Within EAM (force field), Ti$_{2}$PdNi$_{3}$Al$_{2}$ (P3m1) (-2% axial strain in the [1$\bar{1}$00] direction) is found to have a mean atomic volume of 15.5 Å^3/atom. Within DFT (r2SCAN), ScCr$_{4}$C$_{4}$ (I4/m) (pressurized to 6 GPa) is found to have a mean atomic volume of 10.0 Å^3/atom. Within Stillinger-Weber (force field), ordered Cd$_{0.5}$Zn$_{0.5}$Se$_{0.25}$Te$_{0.75}$ (Amm2) is found to have a mean atomic volume of 29.5 Å^3/atom. Within DFT (PBEsol), TaWZr$_{2}$C$_{4}$ (R$\bar{3}$m) is found to have a mean atomic volume of 11.5 Å^3/atom. Within DFT (LDA), Zr$_{3}$MoC$_{4}$ (I4/mmm) is found to have a mean atomic volume of 11.8 Å^3/atom. Within r2SCAN+D3(BJ)-ATM, 2H-tantalum disulfide (P6$_{3}$/mmc) (+1% (0001) biaxial strain) is found to have a mean atomic volume of 19.8 Å^3/atom. Experimentally, unstrained TaS2 (P63/mmc) has a volume of 19.18 Å³/atom (diffraction). L12 titanium trialuminide was studied in optB88-vdW, where its mean atomic volume equals 16.0 Å^3/atom. VCrGaC (P6$_{3}$mc) was studied in MACE-MPA-0 (machine-learned potential), where its mean atomic volume equals 11.7 Å^3/atom. Sc$_{4}$RuAg$_{3}$ (P4/mmm) was studied in PET-OMat-S (machine-learned potential), where its mean atomic volume equals 19.3 Å^3/atom. GeS2 (I-42d) (-1.5% uniaxial strain along [001]) was studied in PET-OMat-S (machine-learned potential), where its mean atomic volume equals 25.6 Å^3/atom. Measurements on unstrained GeS2 (I-42d) find a volume of 22.88 Å³/atom (diffraction). Sc8AsP3Te4 (R-3m) was studied in PET-OMAD-S (machine-learned potential), where its mean atomic volume equals 21.4 Å^3/atom. TiNb$_{5}$NiPt (Pmm2) was studied in DFT (r2SCAN), where its mean atomic volume equals 16.6 Å^3/atom. Mn2Co3Si (P-3m1) was studied in DFT (r2SCAN), where its mean atomic volume equals 11.1 Å^3/atom. ordered Ba$_{0.5}$Sr$_{0.5}$O$_{2}$ (C2/m) (pressurized to 12 GPa) was studied in PET-MAD-S 1.6 (machine-learned potential), where its mean atomic volume equals 13.6 Å^3/atom. Within DFT (PBEsol), Cs4MgCdSi2 (C2/m) is found to have a mean atomic volume of 39.3 Å^3/atom. Within DFT (PBEsol), ReO3 (P6/mmm) is found to have a mean atomic volume of 10.2 Å^3/atom. Experiment gives ReO3 (Pm-3m) a volume of 13.02 Å³/atom (diffraction).